Calculated properties

1. K$_{2}$TeSe$_{2}$ (Cmc2$_{1}$): at 0 K, r2SCAN largest component of the clamped Pockels tensor 60.04 pm/V, clamped n³r along the optimal direction 1519.5 pm/V, maximum ratio of clamped n³r to the dielectric constant in the field direction 106.93 pm/V
2. Sc$_{3}$SbO$_{6}$ (P$\bar{3}$): r2SCAN+D4 density ρ 4.22 g cm⁻³, formation energy with respect to competing phases 54 meV per atom
3. Mn$_{2}$I$_{3}$Br (P3m1): HSE06 hybrid DFT calculated energy band gap 3.05 eV
4. Al$_{2}$Y (P6$_{3}$/mmc), wavelength: 633, thickness: 10: DFT (PBEsol) mean absorption cross section per unit volume of a small sphere in water at wavelengths from 700 to 1350 nm 4.7 μm² per μm³, average interband ε$_{2}$ from 800 to 2500 nm 36.2
5. Sn$_{2}$Pb$_{5}$Sr (I4/mmm): DFT (PBEsol) density ρ 9.60 g cm⁻³, density of states at the Fermi level 0.46 per eV per atom
6. ilmenite-type TiZnO$_{3}$ (R$\bar{3}$): r2SCANh ΔE$_{f}$ -2.69 eV/atom [measured: formation enthalpy = -309.1 kcal/mol (298 K)]
7. Heusler ScPd2Sn (Fm-3m): linear response in PBEsol λ$_{e}$-ph 0.74 [measured: electron–phonon coupling constant = 0.52 (polycrystal, by McMillan's formula, inverted McMillan formula from Tc and the Debye temperature)]
8. Cs$_{2}$HI$_{3}$Cl$_{2}$ (C2/m): r2SCAN meta-GGA (remark: relaxed again to a volume 9% larger than its try's) max. Brillouin FOM (n⁷p²/ρv) 3551.3 10⁻⁹ m² s/kg